compound & space group & system & method & remark & theoretical bandgap energy [eV] & experiment \\
\hline
Ga5P3As2 & Imm2 & - & HISS & - & 2.33 & GaAs0.4P0.6 (alloy, F-43m): band gap = 2.1 eV (300 K) \\
Na2RuBr6 & R-3 & - & DFT-HSE06 & doubtful & 1.49 & - \\
CsCl-type ruthenium monosilicide & Pm$\bar{3}$m & ε_[111] = -3.6%, uniaxial & TASK & - & 0.00 & unstrained RuSi (P213): band gap = 0.31 eV (activated resistivity) \\
Zr$_{3}$TiN & Pm$\bar{3}$m & - & r2SCAN+D3(BJ) & - & 0.00 & - \\
Cu$_{2}$ZnIn$_{2}$Se$_{5}$ & Cm & - & r2SCANh & - & 0.64 & - \\
W$_{3}$Ge$_{4}$Si$_{2}$ & C222 & - & DFT-HSE06 & doubtful & 0.34 & - \\
Sr3Sc2O6 & I4/mmm & -2.4% biaxial strain in the (001) plane & DFT-r2SCAN & - & 2.91 & - \\
ZnHgTe$_{2}$ & P3m1 & - & DFT-PBEsol & - & 0.00 & - \\
ZnTlAlSe$_{3}$Te & P1 & - & GW (G0W0 from r2SCAN) & - & 1.58 & - \\
NbGaF$_{6}$ & P312 & under biaxial strain of -0.8% in the (0001) plane & WC & - & 3.19 & - \\
Na$_{3}$WO$_{3}$F$_{3}$ & R3 & - & DD-RSH-CAM & - & 9.20 & - \\
CaIrSn & P4/nmm & - & rev-vdW-DF2 & - & 0.00 & - \\